Compound  Space group  Case  measured  Theory  Remark  Result
2H-silicon carbide  P63mc, No. 186  -  SiC (α, wurtzite, P63mc): electron mass = 0.6 m_e  GLLB-SC  -  electron effective mass 0.37 m_0
orthorhombic KScTi2O6  Amm2, No. 38  -  -  DFT (PBEsol)  -  electron effective mass 2.01 m_0
Al3P2As  P3m1  on the lattice of Ga3P2As  -  DFT (PBEsol)  -  lowest optical-branch frequency at the BZ center (negative for an imaginary mode) 73.01 cm^-1; ε∞ (isotropic average) 8.669
monoclinic Sc2In2AlN5  C2/m, No. 12  -  -  DFT (r2SCAN)  -  electron effective mass 0.55 m_0
monoclinic Zr3Si2O10  C2/m, No. 12  -  -  MACE-MPA-0 (machine-learned potential)  without LO-TO splitting  highest optical phonon frequency at Γ 934 cm^-1
tetragonal AgI  P4/nmm  -  AgI (P6mm): volume = 34.45 Å³/atom (diffraction)  PBE+D3  -  atomic volume 31.7 Å3/atom
Li2VNbO6  R-3  -  -  CHGNet 0.3.0 (machine-learned potential)  without LO-TO splitting  highest optical phonon frequency at Γ 777 cm^-1
orthorhombic Fe2PtNi  Cmmm, No. 65  -3% biaxial strain in the (010) plane, other dimensions held  -  DFT (PBE)  -  DOS near EF (about ±0.2 eV) 0.632 states/eV per atom; spin polarisation of the electronic states near the Fermi level -24.20 %; highest spin moment of any atom 2.630 μB
pyrite iron(II) disulfide  Pa-3, No. 205  -  volume = 13.24 Å³/atom (diffraction)  AM05  -  atomic volume 12.6 Å3/atom
trigonal Al4Te2SeS  P3m1, No. 156  +1.6% biaxial strain in the (0001) plane, other dimensions held  -  PBE+D3(BJ)  -  calculated smallest direct gap 0.949 eV
trigonal WMoS3Se  P3m1, No. 156  -  -  HSE06@PBE  -  calculated smallest direct gap 2.276 eV
Al6TeO12  R-3  -  -  DFT-LDA  doubtful: it includes the strain energy of another functional's geometry  E_f -2.89 eV atom⁻¹
rock-salt ZnO  Fm-3m  -  ZnO (wurtzite, P63mc): shear modulus = 45 GPa, Young's modulus = 124 GPa  PET-OMat-S (machine-learned potential)  -  shear modulus (VRH average) 56.61 GPa; Hill-averaged Young's modulus 151.9 GPa; second-order elastic constant C11 250.6 GPa; second-order elastic constant C12 122.1 GPa; second-order elastic constant C13 107.5 GPa; second-order elastic constant C33 265.9 GPa
WSe2 (tungsten diselenide)  -  two-dimensional crystal  -  PBE0@PBE  -  EA 2.82 eV
tetragonal TiVCd  I4mm, No. 107  -  -  DFT (PBE)  -  DOS near EF (about ±0.2 eV) 1.017 states/eV per atom; average vF 2.500 10⁵ m/s
beta-magnesium arsenide  -  +2% biaxial strain in the (10-10) plane  unstrained Mg3As2 (Pn-3m): volume = 22.70 Å³/atom (diffraction)  DFT (PBEsol)  -  atomic volume 21.5 Å3/atom
rhombohedral TlAsF6 (thallium hexafluoroarsenate)  R-3, No. 148  -  -  DFT (r2SCAN)  -  E_f -2.34 eV atom⁻¹
tetragonal LaCo4Ni6Ge2  P4/nmm, No. 129  -  -  DFT (PBE)  -  highest spin moment of any atom 1.560 μB
monoclinic CoNi2Cu  C2/m, No. 12  -  -  DFT-LDA  -  net magnetization 0.67 μ_B/atom
monoclinic Hf6CoNi3Si6  Cm, No. 8  +1.5% biaxial strain in the (001) plane, other dimensions held  -  DFT (PBEsol)  -  DOS near EF (about ±0.4 eV) 0.536 states/eV per atom; average in-plane stress (tensile positive) 5.986 GPa
orthorhombic PbSi4CGe4  Imm2, No. 44  +3% biaxial strain in the (001) plane, other dimensions held  -  DFT (r2SCAN)  -  mean nearest-neighbour distance 2.361 Å; shortest C–neighbor distance in the first coordination shell 2.131 Å; longest C bond length in the first coordination shell 2.131 Å
SnSi2O6  C222  at 2 GPa  -  DFT-LDA  -  calculated smallest direct gap 3.244 eV
tetragonal Be2TeS  P-4m2, No. 115  -  -  PET-OMAD-S+D3(BJ) (machine-learned potential)  -  E_f -0.64 eV atom⁻¹
GeSi2N4  Imma  +1.6% biaxial strain in the (001) plane  -  DFT (PBE)  -  calculated Eg 1.81 eV